o-Fe7C3 (space group Pnma, No. 62)
functional: rVV10
E_form: 0.13 eV atom⁻¹

NbI5 (space group P-1, No. 2)
functional: r²SCAN
cohesive energy: 2.65 eV atom⁻¹

red bronze Mo3KO9
functional: PBE+D3
theoretical VBM–CBM gap: 0.67 eV

perovskite MgKF3 (space group Pm-3m, No. 221)
functional: LDA
ε(0): 6.6
observed: static permittivity = 5.98

pyrite-type NiSe2 (space group Pa-3, No. 205)
functional: LDA
E_form: -0.33 eV atom⁻¹
observed: formation enthalpy = -108.9 kJ/mol (298 K, quoted from Gmelin's Handbook of Inorganic Chemistry)

Co3S4 (space group Fd-3m, No. 227)
functional: PBE0
theoretical VBM–CBM gap: 2.42 eV

CdCeCsSe3 (space group Cmcm, No. 63)
functional: HSE06+D3
Ce spin moment: 0.99 Bohr magnetons

EuCdGeS4 (space group Ama2)
functional: LDA
remark: in its own antiferromagnetic order
magnetic moment: 0.00 μ_B/atom

Mg48Si34O147H62 (space group Pm, No. 6)
functional: PBE+D3
remark: it relaxed far from the starting structure
average volume per atom: 10.0 Å³ per atom

CoSb3 (space group Im-3, No. 204)
functional: B3LYP
theoretical VBM–CBM gap: 0.79 eV
observed: band gap = 0.04 eV (skutterudite, single crystal, Shubnikov-de Haas)

α-PbAlO4B
functional: LAK
theoretical VBM–CBM gap: 3.42 eV

rhombohedral FeBiO3
functional: HSE06+D3
remark: in its own antiferromagnetic order
magnetic moment: 0.00 μ_B/atom
observed: FeBiO3 (perovskite): saturation moment per atom = 0.01 μB (in a saturating field, 5 K, weak ferromagnetism of canted antiferromagnet, epitaxial film, SQUID magnetometry)

sursassite (Mn2Al3Si3O14H3)
functional: LDA
E_form: -2.61 eV atom⁻¹

Sr2InNbO6 (space group P21/c)
functional: B3LYP
theoretical minimum vertical gap between the valence and conduction bands: 5.56 eV

trigonal Te (space group P3121)
functional: B3LYP
remark: it relaxed far from the starting structure
average volume per atom: 49.3 Å³ per atom
observed: volume = 33.94 Å³/atom (diffraction)

β-MnS (space group F-43m)
functional: vdW-DF2
remark: without LO-TO splitting
highest phonon wavenumber at q = 0 (without LO–TO splitting): 260 cm^-1
observed: MnS (rock salt, Fm-3m): highest zone-centre phonon = 185 cm⁻¹ (infrared reflectance)

Hg3Tl2S4 (space group C2/c, No. 15)
functional: LAK
average volume per atom: 30.0 Å³ per atom
observed: volume = 25.07 Å³/atom (293 K, diffraction)

TaPt3 (space group P21/m)
functional: optB88-vdW
lattice constant a: 4.932 Å
lattice parameter b: 5.605 Å
lattice parameter c: 9.397 Å
lattice angle β: 100.61 °

Na3Li(SO4)2·6H2O (space group R3c)
functional: GGA-PBE
average volume per atom: 10.1 Å³ per atom

NaOsO3 (space group Pnma)
functional: PBE0
Os spin moment: 1.25 Bohr magnetons
observed: ordered moment = 1 μB (perovskite, for Os)

Sn5Cu6 (space group C2/c, No. 15)
functional: HSE06+D3
bulk modulus: 104 GPa
observed: bulk modulus = 84.4 GPa (ultrasonic pulse-echo)

CaC2-type CeC2
functional: GGA-PBEsol
E_form: -0.12 eV atom⁻¹
observed: formation enthalpy = -76.21 kJ/mol (298 K, direct synthesis calorimetry)

zinc blende GaAs, r2SCAN-optimized structure
functional: HSE06
theoretical VBM–CBM gap: 1.36 eV
observed: band gap = 1.43 eV (bulk)

rutile IrO2
functional: r²SCAN
average volume per atom: 10.6 Å³ per atom
observed: volume = 10.68 Å³/atom (diffraction)

Pb3Zr5 (space group P63/mcm, No. 193)
functional: rev-vdW-DF2
lattice constant a: 8.604 Å
lattice parameter c: 5.835 Å
observed: a = 8.529, c = 5.864 Å (D8_8)

InNaTe2 (space group I4/mcm, No. 140), structure relaxed with r2SCAN+rVV10
functional: an optimally tuned hybrid with spin-orbit coupling
theoretical VBM–CBM gap: 1.50 eV

CuBiOSe (space group P4/nmm, No. 129)
functional: vdW-DF2
aggregate shear modulus: 15.4 GPa
isotropic Young's modulus: 42.6 GPa
Poisson coefficient ν in the isotropic approximation: 0.381
second-order elastic constant C11: 108 GPa
second-order elastic constant C12: 41.1 GPa
second-order elastic constant C13: 40.6 GPa
observed: Young's modulus = 76.5 GPa (tetragonal, ZrSiCuAs type), Poisson's ratio = 0.25 (298 K)

LBO (LiB3O5), r2SCAN-optimized structure
functional: DD-r2SCANH
theoretical VBM–CBM gap: 10.78 eV
observed: optical gap = 8.0 eV (single crystal, absorption edge at 155 nm)

diamond cubic Si (space group Fd-3m, No. 227)
functional: r2SCAN0
bulk modulus: 103 GPa
observed: bulk modulus = 98 GPa (cubic diamond, 298 K)

LiCsSO4 (space group Pnma, No. 62)
functional: MS2
theoretical VBM–CBM gap: 5.89 eV

Ta2MgO6 (space group P42/mnm, No. 136)
functional: HSE06
remark: of the electrons alone, at long wavelengths
refractive index n: 2.09
Δn: 0.0903
observed: refractive index = 2.18 (along c, direct focusing in a polarizing microscope)

α-MoSi2
functional: OFR2
bulk modulus: 218 GPa
observed: bulk modulus = 188.7 GPa (tetragonal, 298 K, sample density 5.966 g/cm3, about 95% dense)